compound	symmetry	system	observed	functional	volume [Å³ per atom]
C2Cl2FNS	P212121	+3.6% biaxial strain in the (001) plane	unstrained C2Cl2FNS (P212121): volume 20.56 Å³/atom (193 K, diffraction)	r²SCAN+D3(BJ)	20
C6H13ClN2	Cmc2_1	-	volume 8.37 Å³/atom (120 K, diffraction)	LDA	7
Mo2TiS2Se4	P-3m1	-	-	optPBE-vdW	21
CePt2Zn3	P6/mmm	-	-	r2SCAN	18
MgLi5	P-62m	-	-	r2SCAN	20
Zr4TaC3N2	R-3m	-	-	PET-OMAD-S (machine-learned potential)	12
TaV3Pt4	Pmm2	-	-	PET-OMat-S (machine-learned potential)	15
Sn6S2OTe3	C2/m	-	-	PBEsol	25
NaAgO2	Pmmm	-	-	MACE-MPA-0 (machine-learned potential)	13
CaPb2Se3	I4/mmm	-	-	LDA	27
V2MoGe6	C222	-	-	r2SCAN	15
SrAu2In2	P4/nmm	-	SrAu2In2 (Pnma): volume 24.10 Å³/atom (273 K, diffraction)	HSE06	25
Sr4Pd8Bi3Sb	Fmm2	-	-	r2SCAN	24
In2AlAs2Sb	P-3m1	-	-	HSE06	23
wurtz-stannite AgCd2GaS4	-	-3.6% strain applied along the [001] axis	unstrained AgCd2GaS4 (Pmn21): volume 23.30 Å³/atom (293 K, diffraction)	PET-OMAD-S+D3(BJ) (machine-learned potential)	22
Mg3Hg2STe4	R3m	+1% uniaxial strain along [1-100]	-	PBEsol	32
ZrScC4	P6/mmm	-	-	PBEsol	9
RbYIn2Br6	R3	+0.8% biaxial strain in the (10-10) plane	-	SevenNet-l3i5 (machine-learned potential)	43
Ta2CrTe6	C2/m	-	-	r²SCAN+rVV10	28
SrMnRhAs2	F222	-	-	MACE-MPA-0 (machine-learned potential)	20
Zr5SnN8	F-43m	-	-	PBEsol	13
RuCu2Al3	P-3m1	-	-	r2SCAN	13
ordered Mg0.25Hg0.25Zn0.5Te0.25Se0.75	Cm	-	-	PBEsol	26
IrCr2SbO8	Cmmm	-	-	MACE-MPA-0 (machine-learned potential)	11